Al1 B4 N5 (space group #82)
functional: TM
formation energy: -1.1 eV per atom

Ge3 S1 Se2 Y6 (space group #12), biaxially strained by +1.5% in the (001) plane
functional: DFT (r2SCAN)
distance from S to its farthest first-shell neighbor: 2.948 Å
relative change in the (001) interplanar spacing: -1.081 %

scandium indium oxide Sc₇InO₁₂ (space group #6)
functional: DFT (r2SCAN)
calculated lowest direct bandgap: 3.183 eV

2H-BaNiO₃, biaxially strained by +3% in the (0001) plane
functional: r2SCAN50
calculated lowest direct bandgap: 6.078 eV

Nb6IrNi (space group Pm-3)
functional: hybrid DFT (HSE06)
lowest q = 0 optical phonon frequency ν_opt (minus sign if imaginary): 108.6 1/cm

hafnium copper zinc nitride Hf₄CuZnN₂ (space group #187)
functional: PET-MAD-S 1.6 (machine-learned potential)
bulk elastic modulus: 141 GPa

Sc₂Ag₃ intermetallic (space group #139), external pressure of 5 GPa
functional: hybrid DFT (HSE06)
cell volume per atom: 18 Å3/atom

InGeBi (space group Cm)
functional: SevenNet-0 (machine-learned potential)
remark: doubtful: it relaxed to a cell whose proportions differ from the given one's by over 8%
cell volume per atom: 27 Å3/atom

scandium yttrium phosphide ScY₂P (space group #166)
functional: DFT-PBEsol
bulk elastic modulus: 49 GPa

Y₂HfIn₃ intermetallic (space group #123)
functional: DFT (r2SCAN)
electron-phonon resistivity at 300 K: 32 micro-ohm cm

lanthanum cadmium silicide La₂CdSi (space group #225)
functional: DFT (r2SCAN)
density of states N(E) averaged over approximately EF ± 0.2 eV: 0.647 states/eV per atom
mean carrier speed at the Fermi energy: 3.812 10⁵ m/s
directionally averaged bare plasma frequency: 3.664 eV
orientation-averaged ρλ product: 20.43 10⁻¹⁶ Ω m²

β-V2O5 (space group P21/m), +2.4% biaxial strain in the (001) plane
functional: DFT (LDA)
strain energy: 11.20 meV/atom
average in-plane stress (tensile positive): 6.720 GPa

ordered Mg₀.₂₅Cd₀.₂₅Zn₀.₅Te₀.₇₅S₀.₂₅ (space group #8)
functional: DFT-PBEsol
remark: doubtful
average high-frequency dielectric constant: 7.721
n∞ (orientational average): 2.779

InAu2ZnGa (space group P3m1)
functional: BEEF-vdW
density of states N(E) averaged over approximately EF ± 0.2 eV: 0.349 states/eV per atom

ordered In₀.₅Ga₀.₂₅Al₀.₂₅Sb (space group #82)
functional: PET-OMat-S+D3(BJ) (machine-learned potential)
cell volume per atom: 32 Å3/atom

rock-salt MgSe (space group #225), uniaxial strain ε = +2.4% along [001]
functional: DFT (r2SCAN)
remark: without LO-TO splitting
highest-frequency Γ mode without LO–TO splitting: 195 1/cm

ordered Cd₀.₅Zn₀.₅S₀.₅Se₀.₅ (space group #156)
functional: r2SCAN+D3(BJ)-ATM
calculated VBM–CBM gap: 1.4 eV
experiment: Cd0.5Zn0.5S0.5Se0.5 (wurtzite, P63mc): band gap 2.45 eV (film, 300 K, optical transmission)

aluminum nitride AlN (space group #225), +3.6% [110]/[001] shear strain
functional: DFT-PBEsol
strain energy: 10.47 meV/atom
shear component of the stress tensor: 11.28 GPa

Al1 As2 In5 P4 (space group #156)
functional: hybrid DFT (HSE06)
calculated lowest direct bandgap: 0.902 eV

Pt2AuCu5 (space group I4/mmm)
functional: HSE12
density of states N(E) averaged over approximately EF ± 0.2 eV: 0.196 states/eV per atom

C3 Si2 W1 (space group #44), uniaxial strain ε = +1.5% along [001]
functional: DFT-PBEsol
density of states N(E) averaged over approximately EF ± 0.2 eV: 0.474 states/eV per atom
strain energy: 1.753 meV/atom
σ (uniaxial, tension positive): 3.467 GPa

Ga3PAs2 (space group I-4m2), +2.4% biaxial strain in the (001) plane, other dimensions held
functional: DFT (r2SCAN)
average nearest-neighbor distance: 2.452 Å
shortest Ga–X distance (X in the first shell): 2.426 Å
distance from Ga to its farthest first-shell neighbor: 2.479 Å

ordered Hf₀.₅Zr₀.₅TiNbN₃ (space group #38)
functional: mBEEF
density of states N(E) averaged over approximately EF ± 0.4 eV: 0.402 states/eV per atom

tantalum vanadium carbide TaV₂C₂ (space group #71)
functional: DFT-PBEsol
lowest q = 0 optical phonon frequency ν_opt (minus sign if imaginary): 152.4 1/cm

silver gallium germanide AgGa₂Ge (space group #123)
functional: hybrid DFT (HSE06)
remark: doubtful
mean carrier speed at the Fermi energy: 10.42 10⁵ m/s

ZrWN (space group P31m)
functional: DFT-PBEsol
remark: without LO-TO splitting
highest-frequency Γ mode without LO–TO splitting: 627 1/cm

beryllium zinc telluride BeZn₃Te₄ (space group #156)
functional: DFT (r2SCAN)
remark: without LO-TO splitting
highest-frequency Γ mode without LO–TO splitting: 457 1/cm

ordered In₀.₅Ga₀.₂₅Al₀.₂₅Sb₀.₂₅P₀.₇₅ (space group #1)
functional: DFT-PBEsol
remark: doubtful
average high-frequency dielectric constant: 11.95
n∞ (orientational average): 3.457

cadmium lanthanum sulfide Cd₂LaS₃ (space group #164)
functional: DFT-PBEsol
density of states N(E) averaged over approximately EF ± 0.2 eV: 0.390 states/eV per atom
VRH shear modulus G: 27.16 GPa
Young's modulus E in the Hill approximation: 71.60 GPa
elastic stiffness coefficient c11: 93.47 GPa
elastic stiffness coefficient c12: 43.12 GPa
elastic stiffness coefficient c13: 52.08 GPa

C1 Hf4 N1 (space group #65)
functional: mBEEF
remark: doubtful: it includes the strain energy of another functional's geometry
formation energy: -1.0 eV per atom

Cu2 Mg1 S2 Se2 Si1 (space group #42)
functional: DFT (LDA)
cell volume per atom: 19 Å3/atom

Al1 Ga2 P2 Sb1 (space group #156), external pressure of 1.5 GPa
functional: DFT (r2SCAN)
cell volume per atom: 23 Å3/atom